1. Mn2CoPb3 (Cmmm, No. 65): DFT (PBEsol) (remark: doubtful) lattice constant b 9.393 Å
2. GaB4As3PSb (P1, No. 1), +2% isotropic strain within the (100) plane: PBE0 computed band gap 2.1 eV
3. CoAu4Cu5 (P3m1, No. 156): EAM (force field) elastic constant C44 26.94 GPa, Poisson's ratio (Hill average) 0.405, longitudinal speed of sound in a polycrystal 3.677 km/s, transverse speed of sound in a polycrystal 1.471 km/s, elastic Debye temperature 204.6 K
4. Nb2RuIrO8 (Imm2), +1.5% biaxial strain in the (001) plane: MACE-MPA-0 (machine-learned potential) energy relative to the unstrained cell 4.507 meV/atom, mean in-plane stress, positive in tension 4.218 GPa
5. AlB2N2Sb (P3m1, No. 156): HSE06 hybrid DFT density of states within about 0.2 eV of the Fermi level 0.132 states/eV per atom
6. In5Au2SnSb (Imm2, No. 44): DFT (PBEsol) lattice constant a 5.050 Å, lattice constant b 13.79 Å, lattice constant c 6.691 Å, density 8.609 g/cm³, mean distance to the nearest neighbour 2.838 Å
7. CoV (Pm-3m, No. 221), uniaxially strained by -0.5% along [110]: PBEsol+SOC density of states within about 0.2 eV of the Fermi level 1.086 states/eV per atom, largest spin moment on one atom 1.173 μB, largest orbital moment on one atom, in size 0.037 μB
8. bcc iron, uniaxially strained by -0.8% along [111]: DFT (PBEsol) magnetic moment 2.1 μB per atom; vs observed: unstrained Fe (Im-3m): saturation moment per atom = 2.2 μB (bulk)
9. WRe2S6 (P-6m2): r2SCAN+D3(BJ) formation energy -0.6 eV per atom
10. MnP-type PdSi (Pnma): SCAN density of states within about 0.2 eV of the Fermi level 0.232 states/eV per atom
11. AuFeIBr3 (P1, No. 1): r2SCAN+D3(BJ) magnetic moment 0.0 μB per atom
12. AsNO (Cc, No. 9), constrained to the PNO lattice: MACE-MPA-0 (machine-learned potential) shear modulus (Hill average) 25.43 GPa, Young's modulus (Hill average) 69.09 GPa, Poisson's ratio (Hill average) 0.359, longitudinal speed of sound in a polycrystal 5.132 km/s, transverse speed of sound in a polycrystal 2.409 km/s, elastic Debye temperature 341.1 K
13. TlNbF8 (Amm2, No. 38): SCAN+rVV10 onset of strong absorption (10 per μm) 4.583 eV, reflectance at 589 nm 8.132 %, refractive index at 589 nm 1.798, extinction coefficient at 589 nm 0.000, refractive index at 193 nm 1.975, extinction coefficient at 193 nm 0.815
14. C4H4Cl2HgN2O (P21/c, No. 14), at 1.5 GPa: DSH+SOC computed band gap 5.3 eV
15. tin(II) telluride (Pnma, No. 62), +0.8% isotropic strain within the (100) plane: r2SCAN+rVV10 volume 33 Å³ per atom; vs observed: unstrained SnTe (Fm-3m): volume = 31.45 Å³/atom (diffraction)
16. Fe6PtPdNi2 (P4mm, No. 99), -3% isotropic strain within the (001) plane: HSE06 hybrid DFT density of states within about 0.2 eV of the Fermi level 0.334 states/eV per atom, spin polarisation near the Fermi level -35.61 %, largest spin moment on one atom 3.314 μB
17. Ru5Pt2Si2Ge2 (P3m1, No. 156), at 20 GPa: DFT-LDA density of states within about 0.4 eV of the Fermi level 0.626 states/eV per atom
18. NbVSe4 (Pm, No. 6): rVV10 density of states within about 0.2 eV of the Fermi level 0.440 states/eV per atom, spin polarisation near the Fermi level -56.68 %, shear modulus (Hill average) 22.40 GPa, Young's modulus (Hill average) 57.25 GPa, largest spin moment on one atom 1.152 μB, Poisson's ratio (Hill average) 0.278
19. β-CuCNS (R3m, No. 160), -1% isotropic strain within the (10-10) plane: WC energy relative to the unstrained cell 1.410 meV/atom, mean in-plane stress, positive in tension -1.330 GPa
20. HfZr2Ag (P4/mmm), +1% biaxial strain in the (110) plane: LAK density of states within about 0.2 eV of the Fermi level 0.765 states/eV per atom, mean Fermi velocity 2.760 10⁵ m/s
21. Ti4NbCo5 (P4/mmm, No. 123), -2.4% biaxial (100) strain at constant perpendicular cell length: SevenNet-0 (machine-learned potential) energy relative to the unstrained cell 17.57 meV/atom, mean in-plane stress, positive in tension -9.268 GPa
22. CdMnSSe (Pmm2, No. 25), ferromagnetic (010) planes stacked antiferromagnetically: SCAN+rVV10 (remark: doubtful: it includes the strain energy of another functional's geometry) energy relative to the ferromagnetic start -69.35 meV per Mn atom
23. NaVO2 (P2/c, No. 13): DFT (PBEsol) density 4.430 g/cm³, mean distance to the nearest neighbour 2.034 Å, lattice constant a 2.915 Å, lattice constant b 6.549 Å, lattice constant c 5.079 Å, β of the conventional cell 125.0 °
24. Sr2LaO3F (P4/nmm): HSE06 hybrid DFT formation energy -3.1 eV per atom